Computed values

Q: What does DFT (PBE) give for HfTi₂SiO₈ (space group Pmmm) (at 7.5 GPa)?
A: The mean atomic volume is 10.3 Å³ per atom.

Task: estimate the DFT (PBEsol) result for ordered InTe₀.₅S₀.₅ (space group Fmmm) (+3% biaxial strain in the (010) plane).
Answer: mean atomic volume 29.2 Å³ per atom

When SiSe2 (Ibam) is measured, the volume is 28.28 Å³/atom (diffraction).
Q: What does rev-vdW-DF2 give for orthorhombic SiSe2 (space group Ibam)?
A: The mean atomic volume is 27.7 Å³ per atom.

Q: What does DFT (PBEsol) give for Ti₄VCN₄ (space group Immm) (-1.5% biaxial strain in the (001) plane)?
A: The mean atomic volume is 9.0 Å³ per atom.

Task: estimate the DFT (PBEsol) result for HfMo2N3 (space group C2/m) (C2/m order with 33% unlike pairs).
Answer: mean atomic volume 10.4 Å³ per atom

Q: What does EAM (force field) give for Mo₂Fe (space group Fmmm) (+2% uniaxial strain along [001])?
A: The mean atomic volume is 14.5 Å³ per atom.

Q: What does DFT (PBEsol) give for Ti₃WGe₈ (space group Amm2)?
A: The mean atomic volume is 15.9 Å³ per atom.

As measured, unstrained CdS (P63mc) has a volume of 25.12 Å³/atom (diffraction).
Task: estimate the CHGNet 0.3.0 (machine-learned potential) result for wurtzite CdS (space group P6₃mc) (+1.2% biaxial strain in the (11-20) plane).
Answer: mean atomic volume 26.4 Å³ per atom

Q: What does PET-MAD-S 1.6 (machine-learned potential) give for Al₆MoO₁₂ (space group R3̄)?
A: The mean atomic volume is 9.0 Å³ per atom.

Task: estimate the PET-OMat-S (machine-learned potential) result for ordered TiSi₀.₅Ge₀.₅ (space group Pmmm).
Answer: mean atomic volume 15.5 Å³ per atom

Task: estimate the DFT (PBE) result for InScAl2N4 (space group P3m1) (at 6 GPa).
Answer: mean atomic volume 12.5 Å³ per atom

Q: What does DFT (PBEsol) give for Re₃Ru₅ (space group Pmm2)?
A: The mean atomic volume is 13.8 Å³ per atom.